| Crystal | Space group | Case | Method | E_form [eV per atom] | observed |
|---|---|---|---|---|---|
| HfNbP | Pnma | - | r2SCAN | -1.13 | - |
| CaGeO3 perovskite | Pnma, #62 | - | r2SCAN | -2.47 | CaGeO3 (P-1): formation enthalpy -1280 kJ/mol (298 K, thermochemical tables) |
| Mg0.867Pt0.133S | Fm-3m, #225 | random-alloy phase | r2SCAN | -1.42 | - |
| rhombohedral CaYNi2 intermetallic | R3m, #160 | - | r2SCAN+rVV10 | -0.18 | - |
| CdSn(As0.375P0.625)2 | I-42d, #122 | random-alloy phase | r2SCAN+rVV10 | -0.17 | - |
| triclinic cesium protactinium chloride CsPaCl14 | P1, #1 | - | r2SCAN+rVV10 | -1.17 | - |
| Ca0.625Sr0.375SiO3 | P-1, #2 | random-alloy phase | r2SCAN | -3.26 | - |
| GdTi0.5Sc0.5O3 | Pnma, #62 | random-alloy phase | r2SCAN+U | -3.71 | - |